First-principles data

TiVCo2Bi2 (P-4m2)
functional: BLYP
formation energy per atom: 0.0 eV/atom

hexagonal Ag-Sn compound AgSn2 (P63/mmc)
functional: PBEsol
formation energy per atom: 0.0 eV/atom

GaAsO4 (I41/amd)
functional: r2SCAN
remark: doubtful: two programs disagree under PBEsol
calculated electronic band gap: 2.5 eV

L10 CoPt, uniaxially strained by +1% along [001]
functional: optB88-vdW
N(E) within ~0.2 eV of EF: 1.134 states/eV per atom
average electron speed at the Fermi level: 3.838 10⁵ m/s
spin polarization around the Fermi energy: -63.68 %
largest atomic spin magnetic moment: 1.843 μ_B
total energy per atom referenced to zero strain: 0.872 meV atom⁻¹
uniaxial stress (+ tensile, − compressive): 2.067 GPa
experiment: CoPt (P4/mmm): ordered moment = 1.7 μB (for Co, on a powder)